Computed values

r²SCAN gives PdSi6 [No. 11] a density of 3.44 g/cm³, an energy above competing phases of 73 meV/atom, a cohesive energy of 4.66 eV/atom and a states at Fermi level of 0.12 per eV per atom.
r²SCAN gives K2CuSb [No. 63] (no spin) a formation energy of -0.41 eV per atom.
r2SCAN+DMFT at 600 K, paramagnetic predicts that BaLaTiNbO6 [No. 215] (double counting: following, bands: r2scan, kelvin: 600) has a paramagnet's gap by DMFT of 0.0 eV, a mass enhancement by DMFT of 1.30, an electronic heat capacity coefficient γ by DMFT, per formula unit of 11.7 mJ/(mol K²), a paramagnet's largest lasting local moment along one axis by DMFT of 0.30 μB and a largest instantaneous local moment along one axis by DMFT of 1.53 μB.
r²SCAN gives Ba2SmMgN3 [No. 8] a volume of 21.2 Å³ per atom.
r2SCAN+rVV10 gives Sc3InSe6 [No. 13] a volume of 24.4 Å³ per atom.
diffusion Monte Carlo on cohesion (with LDA's fixed nodes) gives Si2B11P [No. 36] a cohesive energy by diffusion Monte Carlo of 5.74 eV per atom.
r²SCAN predicts that Li2Mn3Ga2Te8 [P-4] has a largest atomic moment of 4.24 μB, a magnetisation of 0.33 T, a size of the spin polarisation at Fermi level of 100 % and a lead of parallel spins over the best other order of 8 meV per magnetic atom.
r2SCAN+rVV10 predicts that FeGa2S5 [No. 31] has a density of 4.06 g/cm³, an energy above competing phases of 78 meV/atom and a cohesive energy of 3.94 eV/atom.
a photovoltaic cell's simulation (drift-diffusion, with HSE06's gap and AMSET on r2SCAN's bands) gives In4Ga3P3Se6 [No. 22] (light: sun, lifetime: 1, gap: HSE06, bands: semilocal) a cell efficiency in sunlight of 15.4 %, an open-circuit voltage in sunlight of 0.68 V, a short-circuit current per watt in sunlight of 303 mA/W and a fill factor in sunlight of 75 %.
r²SCAN gives Zn3AlCrN4 [No. 10] a net magnetic moment of 0.00 μB per atom.
r2SCAN+rVV10 gives nickel monocarbide (NiC) [No. 166] (remark: the magnetic order is undecided) a largest atomic moment of 0.82 μB, a magnetisation of 0.46 T, a size of the spin polarisation at Fermi level of 71 % and a lead of parallel spins over the best other order of 0.0 meV per magnetic atom.
r2SCAN+U predicts that NiFeVO5 [No. 15] has a net magnetic moment of 0.00 μB per atom.
r²SCAN gives WCoBe [Imma] a formation energy of -0.14 eV per atom.
r²SCAN predicts that Sr2ZnO2(SeO4) [No. 140] has a volume of 14.0 Å³ per atom.
r2SCAN+rVV10 predicts that RuNF2 [No. 10] (remark: the magnetic order is undecided) has a net magnetic moment of 0.02 μB per atom.
r²SCAN predicts that Li5NbO4 [No. 2] has a density of 3.34 g/cm³, an energy above competing phases of 67 meV/atom and a cohesive energy of 4.73 eV/atom.
r²SCAN predicts that MgZn3Se4 [Pmn21] has a bulk modulus of 60 GPa.
r²SCAN gives W6Ge [No. 12] a density of 16.80 g/cm³, an energy above competing phases of 95 meV/atom, a cohesive energy of 7.29 eV/atom and a states at Fermi level of 0.36 per eV per atom.
r2SCANh predicts that LiCaCuS2 [No. 156] has a theoretical least direct gap of 2.92 eV, a density of 3.30 g/cm³ and an energy above competing phases of -2 meV/atom.
r²SCAN predicts that ZnScN [No. 38] has a formation energy of -1.36 eV per atom.
r²SCAN gives Na4SrLa3Ta2V6O24 [P1] a density of 5.96 g/cm³, an energy above competing phases of 12 meV/atom, a cohesive energy of 6.23 eV/atom and a states at Fermi level of 0.05 per eV per atom.
r²SCAN gives NaCrTe2 [No. 164] (remark: the magnetic order is undecided) a net magnetic moment of 0.00 μB per atom. In the lab, NaCrTe2 (P-3m1) shows a saturation moment per atom of 0.65 μB (single crystal, in a saturating field, 2 K, SQUID magnetometry).
r²SCAN gives β-zirconium molybdate (11-1) a surface energy of 0.61 J/m².
HSE06 predicts that MoCuAsS [R3m] has a theoretical least direct gap of 1.72 eV.